Computed values

[PBEsol] UCuGa (P63/mmc): density of states N(E) averaged over approximately EF ± 0.2 eV = 1.373 states/eV per atom, spin polarization around the Fermi energy = 44.11 %, maximum site-projected spin moment = 1.957 μB
[r²SCAN+SOC] Cu2SnS3 (Fdd2), (010) surface, 11.4 Å film: ionisation energy = 5.00 eV; vs experimental value: Cu2SnS3 (Cc): ionisation energy = 5.18 eV (powder, photoemission yield spectroscopy)
[HSE06] IrRhCoAl₃ (P4mm), (110) surface plane, 6.2 Å slab: theoretical band gap Eg = 0.00 eV
[PBEsol+DMFT] TaMnPd₆ (P4/mmm), Hf on the Ta site (Hf_Ta), 1/4 substitution: maximum PM-phase persistent d-shell moment = 4.129 μB, largest equal-time local magnetic moment of any d shell = 4.202 μB
[HSE06] W4Ni9 (R-3m), (10-11) surface, 7.9 Å film: work function φ = 4.60 eV
[DD-r²SCANH] MgZrTiO₅ (Cm), neutral missing Zr atom (v_Zr) (site 2 of 2), 48-atom supercell: theoretical energy gap between occupied and unoccupied states = 3.526 eV, total spin moment ms of the cell = 4 μB, maximum site-projected spin moment = 0.776 μB
[r2SCAN] NbRh (Pmma), (001) surface, 4.8 Å film (remark: doubtful): density of states N(E) averaged over approximately EF ± 0.2 eV = 0.848 states/eV per atom
[PBEsol] SnGeTe₂ (Fdd2), (100) surface plane, 15.1 Å slab: surface energy = 0.37 J m-2